Computed values

We ran PBE+D3(BJ) on Janus SnSSe (+2.4% (0001) biaxial strain) and found that its lowest q = 0 optical phonon frequency ν_opt (minus sign if imaginary) is 141.2 cm⁻¹. As measured, La2 Ni1 O6 Ti1 (P21/c) has an ordered moment of 2.05 μB (for Ni, 1.5 K, neutron powder diffraction). We ran vdW-DF-cx on cubic La2 Ni1 O6 Ti1 in #225 and found that its maximum site-projected spin moment is 1.509 Bohr magnetons. When HfZrO4 in P21/c is calculated with GGA-PBEsol, the formation energy is -3.54 eV atom⁻¹. When MoReTe4 in P-6m2 is calculated with PBE+D3(BJ), the lattice parameter a is 3.537 Å, the lattice constant c is 13.41 Å, the mass density is 9.055 g cm⁻³ and the mean nearest-neighbour (NN) spacing is 2.706 Å. When trigonal Na6 O1 S5 in #143 is calculated with WC (remark: doubtful), the harmonic mean of the directional hole effective masses is 2.275 m_0. We ran MACE-MPA-0 (machine-learned potential) on monoclinic Hf3 Pt1 Si4 in #6 and found that its shear modulus (VRH average) is 26.67 GPa and its polycrystalline Young's modulus (Hill) is 74.53 GPa. When orthorhombic Cs1 La1 Si4 in #47 is calculated with GGA-PBEsol, the density of states N(E) averaged over approximately EF ± 0.2 eV is 0.314 states/eV per atom. We ran GGA-PBE on trigonal O2 Se1 Y2 in #164 (-1% uniaxial deformation along [0001]) and found that its volume is 17.4 Å3/atom. We ran r2SCAN meta-GGA on cubic Cs1 O1 Rb1 in #216 and found that its formation energy is -1.07 eV atom⁻¹. As measured, Si3N4 (P63/m) has a volume of 10.39 Å³/atom (200 K, diffraction). We ran GGA-PBEsol on gamma-Si3N4 in Fd-3m and found that its volume is 8.3 Å3/atom. When cubic ordered Si0.625Ge0.375 in #215 (+2.4% (111) biaxial strain, out-of-plane dimension fixed) is calculated with Tersoff (force field), the energy difference ΔE with respect to the unstrained lattice is 16.01 meV/atom and the average in-plane normal stress (+ tensile, − compressive) is 4.842 GPa. We ran DFT-LDA on orthorhombic Rh1 Ru11 in #38 (+2.4% (010) biaxial strain) and found that its calculated electronic band gap is 0.00 eV. We ran r2SCAN meta-GGA on orthorhombic C1 N1 Ta1 V1 in #25 (-0.75% uniaxial deformation along [100]) and found that its volume is 10.0 Å3/atom. When tetragonal Ba2 Fe1 Hg1 S4 in #123 is calculated with HSEsol, the maximum site-projected spin moment is 3.412 Bohr magnetons. We ran GGA-PBEsol on orthorhombic O8 Ti3 W1 in #21 (-1.5% (010) biaxial strain) (remark: doubtful: the average over energy may be far from the value at the Fermi level itself, and can even change the other way) and found that its density of states N(E) averaged over approximately EF ± 0.4 eV is 0.508 states/eV per atom and its spin polarization near EF is 42.87 %. When monoclinic N6 Nb5 Ta1 in #12 is calculated with GGA-PBE, the volume is 10.9 Å3/atom. When Ba2SrTi3O9 in Cmmm (at 4 GPa) is calculated with rigid-ion Morse (force field), the volume is 12.3 Å3/atom. Experimentally, Nb (Im-3m) has a shear modulus of 37.3 GPa (293 K), a Young's modulus of 108 GPa (A2), a C11 of 246 GPa (single crystal, 298 K, adiabatic) and a C12 of 138.7 GPa (single crystal, 300 K). When Nb in Im-3m is calculated with GGA-PBEsol, the density of states N(E) averaged over approximately EF ± 0.2 eV is 1.465 states/eV per atom, the average band velocity magnitude at EF is 5.782 10⁵ m/s, the shear modulus (VRH average) is 30.45 GPa, the polycrystalline Young's modulus (Hill) is 86.60 GPa, the C11 is 266.5 GPa and the C12 is 143.8 GPa. Experimentally, unstrained MgO (Fm-3m) has a transverse speed of sound of 6.04 km/s (isotropic average) and a Debye temperature of 946 K (limit as T approaches 0 K). Experimentally, unstrained MgO (rock salt, Fm-3m) has a Poisson's ratio of 0.18 (293 K) and a longitudinal speed of sound of 9.7 km/s (polycrystal). When MgO in F-43m (on the lattice of ZnO) is calculated with GGA-PBEsol, the Poisson's ratio (Voigt–Reuss–Hill average) is 0.339, the polycrystalline longitudinal elastic wave velocity vl is 8.142 km/s, the speed of sound (shear waves, polycrystal) is 4.021 km/s and the θD from the mean sound velocity is 589.7 K. Experiment gives unstrained Ti4AlN3 (P63/mmc) a volume of 11.33 Å³/atom (diffraction). We ran CHGNet 0.3.0 (machine-learned potential) on Ti4AlN3 MAX phase (-1.6% (0001) biaxial strain) and found that its volume is 11.3 Å3/atom. When tetragonal B1 N1 O4 in #82 is calculated with GGA-PBEsol, the C33 is 237.6 GPa and the C44 is 133.1 GPa. When tetragonal Mn3 Rh3 Sn2 in #99 is calculated with GGA-PBEsol, the density of states N(E) averaged over approximately EF ± 0.2 eV is 1.011 states/eV per atom, the spin polarization near EF is 1.78 % and the maximum site-projected spin moment is 2.973 Bohr magnetons. We ran GGA-PBEsol on hexagonal C2 Si1 V1 in #186 (5 GPa) and found that its density of states N(E) averaged over approximately EF ± 0.2 eV is 0.512 states/eV per atom. When an atomically thin sheet of Re1 S1 Se1 (same cell size and shape as WSSe) is calculated with GGA-PBEsol, the density of states N(E) averaged over approximately EF ± 0.2 eV is 1.100 states/eV per atom.